Compound	Space group	Case	Functional	Remark	Result	experimental value
Ni3GeSi2	Pm	uniaxial [001] strain of -2%	SevenNet-0 (machine-learned potential)	-	strain energy per atom 0.444 meV/atom; σ_uniaxial (tensile > 0) -0.485 GPa	-
tetragonal BiOCl	P4/nmm	-	PBE+D3(BJ)	-	lattice parameter along the a axis 3.907 angstrom; c lattice constant 7.328 angstrom; ρ_calc 7.731 g/cm^3; mean NN distance 2.576 angstrom	a = 3.891, c = 7.369 Å (tetragonal), density = 7.7 g/cm³ (bismoclite, calculated from X-ray cell)
ordered Zr0.25Ti0.75Si2	C222	-	PBEsol	-	longest Si bond length in the first coordination shell 3.293 angstrom	-
ordered Co2Si0.75Ge0.25	Pm	ferromagnetic (010) planes stacked antiferromagnetically	PBEsol	-	ρ_calc 8.322 g/cm^3; mean NN distance 2.294 angstrom	-
BaAg2ZrTe4	Cmm2	uniaxial [010] strain of +0.5%	B3LYP	-	computed minimum direct band gap 2.696 eV	-
SnSiO4	Cmmm	-	PW91	-	cell volume per atom 10.4 Å³ per atom	-
ordered Ge1.5Si1.5N4	R3	-	PET-OMat-S (machine-learned potential)	-	formation energy from the elements -0.54 eV atom⁻¹	-
Pb2TeSe	Pmc21	-	PET-OMAD-S (machine-learned potential)	doubtful: it includes the strain energy of another functional's geometry	formation energy from the elements -0.40 eV atom⁻¹	-
Cu3Au-type Ni3Mn	-	-	LDA	-	magnetic moment 1.10 Bohr magnetons per atom	saturation moment per atom = 1.015 μB (ordered, annealed 3 weeks at 470 C, extrapolated to infinite field and 0 K, specific magnetization)
indium arsenate	P3121	+2.4% biaxial strain parallel to (0001), zero out-of-plane strain	PBEsol	-	average electron effective mass 0.39 m₀	-
ordered Sc0.75In0.25N	Cmmm	-	revPBE	-	harmonic mean of the directional hole effective masses 0.442 m₀	-
Al2PAs	P-4m2	-	PBEsol	-	average electron effective mass 0.29 m₀	-
LiC	Immm	biaxially strained by +4.5% in the (001) plane	PBEsol	-	cell volume per atom 12.5 Å³ per atom	unstrained LiC (Immm): volume = 11.99 Å³/atom (diffraction)
FeCo2Ni	P4/mmm	constrained to the FePt2Ni lattice	PBEsol	-	mean NN distance 2.633 angstrom; average distance from the Co site to its 12 nearest neighbors 2.654 angstrom	-
TaNbC2	P-6m2	at 10 GPa	PBE	-	density of states N(E) averaged over approximately EF ± 0.2 eV 0.432 states/eV per atom; mean carrier speed at the Fermi energy 6.088 10⁵ m/s	-
Sc3Ni6Bi2Sb3	Pmmn	-	PBE	-	magnetic moment 0.00 Bohr magnetons per atom	-
ordered In1.5Al0.5O3	R3	-	MACE-MPA-0+D3(BJ) (machine-learned potential)	-	single-crystal elastic constant C44 76.51 GPa	-
Mo3S5Te	-	sheet	HSE06	-	computed E_gap 2.18 eV	-
K2CaH2Cl2	P4/mmm	-	PBE+D3(BJ)	without LO-TO splitting	ω_max(Γ) 1229 cm^-1	-
ZrSn2S6	C2/m	biaxially strained by -0.75% in the (001) plane	PBEsol	-	computed minimum direct band gap 0.933 eV	-
Hf2ZrS2Se4	-	sheet, in-plane uniaxial ε = +1.5%, ⊥ shortest lattice translation	CHGNet 0.3.0 (machine-learned potential)	without LO-TO splitting	ω_max(Γ) 255 cm^-1	-
Rb2Sn2O3	R-3m	biaxially strained by +0.5% in the (0001) plane	AM05	doubtful: the differences between the cells may be largely numerical noise or rounding	average electron effective mass 0.34 m₀	-
Cu2InGaO4	P-3m1	[0001] axis strained by +1.5%, remaining dimensions unchanged	HSE06+D3(BJ)	-	computed minimum direct band gap 2.867 eV	-
ordered Mg0.5Zn0.5Te	P-4m2	-	GW (G₀W₀@PBE)	-	computed minimum direct band gap 2.615 eV	-